{"formula": "SnCu2", "sg": "I4/mmm", "xc": "GGA-PBE", "atomic volume [Å³ per atom]": 16.1}
{"formula": "rhombohedral lanthanum aluminum oxide", "case": "pressurized to 9 GPa", "xc": "GGA-PBEsol", "atomic volume [Å³ per atom]": 10.3, "observed": "LaAlO3 (R-3c) at ambient pressure: volume 10.85 Å³/atom (diffraction)"}
{"formula": "NiAs-type CuSn", "xc": "GGA-PBEsol", "atomic volume [Å³ per atom]": 18.3, "observed": "volume 19.33 Å³/atom (diffraction)"}
{"formula": "TlI", "sg": "Fm-3m", "xc": "GGA-PBEsol", "atomic volume [Å³ per atom]": 40.6, "observed": "TlI (Pm-3m): volume 36.99 Å³/atom (diffraction)"}
{"formula": "SiO2", "sg": "Cc", "xc": "non-SCC DFTB (tight binding)", "atomic volume [Å³ per atom]": 14.3, "observed": "volume 14.65 Å³/atom (diffraction)"}
{"formula": "wurtzite InN", "sg": "P63mc", "xc": "PBEsol+D3(BJ)", "atomic volume [Å³ per atom]": 15.5, "observed": "volume 15.39 Å³/atom (diffraction)"}
{"formula": "aluminium nitride", "xc": "AM05", "atomic volume [Å³ per atom]": 10.5, "observed": "volume 10.43 Å³/atom (diffraction)"}
{"formula": "rock-salt TiN", "sg": "Fm-3m", "case": "+0.8% uniaxial strain along [111]", "xc": "optB88-vdW", "atomic volume [Å³ per atom]": 9.6, "observed": "unstrained TiN (Fm-3m): volume 9.49 Å³/atom (diffraction)"}